DFT results

According to DFT (PBEsol), B2 InY has a cell volume per atom of 25.3 A^3/atom. In experiments on it, the volume is 27.65 Å³/atom (diffraction).